Formula, Space group, measured, Theory, Remark, Highest optical phonon frequency at Γ [cm^-1]
Fe2Mo3O12, Pbcn, -, r2SCAN+U+rVV10, without LO-TO splitting, 1003
grossite monocalcium dialuminate, -, -, r2SCAN0, without LO-TO splitting, 970
alpha-quartz BeF2, P3121, -, r2SCAN0, without LO-TO splitting, 900
alpha-MnMoO4, C2/m, "highest zone-centre phonon 944 cm⁻¹ (powder, Raman spectroscopy)", r2SCAN+U+rVV10, without LO-TO splitting, 953
Ba2TiOF6, Cc, -, HSE06, without LO-TO splitting, 944
orthorhombic gadolinium indate, -, "GdInO3 (P63cm): highest zone-centre phonon 607 cm⁻¹ (powder, Raman scattering)", r²SCAN, without LO-TO splitting, 618
tetragonal perovskite PbVO3, -, "highest zone-centre phonon 876 cm⁻¹ (powder, unpolarized Raman)", r2SCAN+U, without LO-TO splitting, 890
Rb3YF6, I4/mmm, -, r2SCAN0, without LO-TO splitting, 502
Li2ZnGeS4, I-4, -, HSE06, without LO-TO splitting, 390
orthorhombic zinc silicon nitride, Pna21, -, r²SCAN, without LO-TO splitting, 946
Y3GaO6, Cmc21, -, r2SCAN0, without LO-TO splitting, 704
In6WO12, R-3, -, r2SCANh, without LO-TO splitting, 838